Calculated properties

- Fe₂BiSbO₆ (space group Cm, No. 8), -2% (100) biaxial strain: GGA-PBE highest spin magnetic moment among all atomic sites 3.907 μB, strain energy per atom 5.451 meV atom⁻¹, ⟨σ∥⟩ (tension positive) -2.813 GPa
- Mn₂Ba₂Sb₂O (space group P6₃/mmc, No. 194), +2% (0001) biaxial strain: HSE06 hybrid DFT highest spin magnetic moment among all atomic sites 4.430 μB
- NbRuSr₂O₆ (space group P4/mmm, No. 123): HSE06 hybrid DFT highest spin magnetic moment among all atomic sites 0.897 μB
- Al₈Fe₄La (space group I4/mmm, No. 139): GGA-PBE highest spin magnetic moment among all atomic sites 1.570 μB
- ordered K₁.₅Na₀.₅CoF₄ (space group P3̄m1, No. 164): PBE+U highest spin magnetic moment among all atomic sites 2.740 μB
- MnLiNa₃O₃ (space group Cc, No. 9): PBE+U highest spin magnetic moment among all atomic sites 4.450 μB
- CrSrGeO₅ (space group C2/c, No. 15): PBE+U highest spin magnetic moment among all atomic sites 2.400 μB
- manganese monoxide (MnO) (space group R3̄m, No. 166): r2SCAN meta-GGA highest spin magnetic moment among all atomic sites 4.425 μB; vs experimental value: ordered moment 4.7 μB (NaCl type, rhombohedrally distorted, for Mn)
- Fe₇Gd₂P₄ (space group Pmn2₁, No. 31): PBE+U highest spin magnetic moment among all atomic sites 6.880 μB
- VPtRbF₆ (space group Imma, No. 74): r2SCAN meta-GGA highest spin magnetic moment among all atomic sites 1.810 μB
- FeMgF₅ (space group C2/c, No. 15): r2SCAN meta-GGA highest spin magnetic moment among all atomic sites 4.300 μB
- MnLi (space group Pm-3m): DFT-LDA highest spin magnetic moment among all atomic sites 3.555 μB
- face-centered cubic nickel, ferromagnetic (001) planes stacked antiferromagnetically: DFT-LDA highest spin magnetic moment among all atomic sites 0.000 μB, ΔE relative to the ferromagnetic (FM) start 48.87 meV per Ni atom; vs experimental value: Ni (Fm-3m): ordered moment 0.6 μB (for Ni, reduced to saturation at 0 K)
- WMoZn12 (space group R-3m), -1.5% biaxial strain in the (0001) plane: GGA-PBE highest spin magnetic moment among all atomic sites 0.137 μB, strain energy per atom 6.084 meV atom⁻¹, ⟨σ∥⟩ (tension positive) -3.635 GPa
- VTi₃O₈ (space group Cmmm, No. 65), input structure: orthorhombic Cmmm, polymorph 1: GGA-PBEsol highest spin magnetic moment among all atomic sites 0.657 μB
- CrLiAsBr (space group P3m1, No. 156): PBEsol+U highest spin magnetic moment among all atomic sites 3.686 μB
- CdCl2-type nickel(II) chloride, biaxially strained by +2% in the (0001) plane, cell otherwise fixed: rev-vdW-DF2 highest spin magnetic moment among all atomic sites 1.430 μB, strain energy per atom 4.925 meV atom⁻¹, ⟨σ∥⟩ (tension positive) 2.362 GPa; vs experimental value: unstrained NiCl2 (R-3m): ordered moment 2.11 μB (for Ni)
- TaVO₄ (space group Cmc2₁, No. 36), under 5 GPa pressure: LDA+U highest spin magnetic moment among all atomic sites 1.922 μB
- Bi3NiO6 (space group P31c): PBE+U highest spin magnetic moment among all atomic sites 1.760 μB
- Cr2PCl (space group R3m): GGA-PBE highest spin magnetic moment among all atomic sites 3.842 μB
- VTiO₄ (space group Pmc2₁, No. 26): HSE03 highest spin magnetic moment among all atomic sites 1.045 μB
- CuCs₃F₅ (space group P4/mbm, No. 127): r2SCAN meta-GGA highest spin magnetic moment among all atomic sites 0.707 μB
- vanadium ditelluride (VTe₂), 2D sheet: GGA-PBEsol highest spin magnetic moment among all atomic sites 0.877 μB
- namansilite (MnNaSi₂O₆): PBE+U highest spin magnetic moment among all atomic sites 3.860 μB
- FeLi₂O₃ (space group Cmc2₁, No. 36): GGA-PBE highest spin magnetic moment among all atomic sites 2.707 μB
- pyrophanite (MnTiO3) (space group R-3), -1.5% biaxial strain in the (0001) plane: AM05 highest spin magnetic moment among all atomic sites 4.204 μB; vs experimental value: unstrained MnTiO3 (I, R-3): ordered moment 4.55 μB (for Mn, neutron diffraction)
- CoOs (space group Pm3̄m, No. 221), same cell size and shape as FeCo: GGA-PBEsol highest spin magnetic moment among all atomic sites 0.972 μB
- Cr₈ZnMn₃O₁₆ (space group C222, No. 21): PBE+U highest spin magnetic moment among all atomic sites 4.570 μB
- nickel(II) oxide (NiO) (space group R3̄m, No. 166), +2.4% [0001] uniaxial strain: GGA-PBEsol highest spin magnetic moment among all atomic sites 1.264 μB, strain energy per atom 2.266 meV atom⁻¹, uniaxial normal stress (compression negative) 3.602 GPa; vs experimental value: unstrained NiO (rhombohedral, R-3m): ordered moment 2 μB (for Ni, neutron diffraction)
- Mn₂LiS₄ (space group Fd3̄m, No. 227), -2.25% [110] uniaxial strain: AM05 highest spin magnetic moment among all atomic sites 2.493 μB, strain energy per atom 2.006 meV atom⁻¹, uniaxial normal stress (compression negative) -1.672 GPa
- Li4Fe3CoO8 (space group C2/m): PBE+U highest spin magnetic moment among all atomic sites 4.280 μB
- Cr₂Ca₂O₅ (space group Pbam, No. 55), biaxially strained by +2% in the (001) plane, cell otherwise fixed: r2SCAN meta-GGA (remark: not the ground state) highest spin magnetic moment among all atomic sites 2.313 μB, ⟨σ∥⟩ (tension positive) 5.177 GPa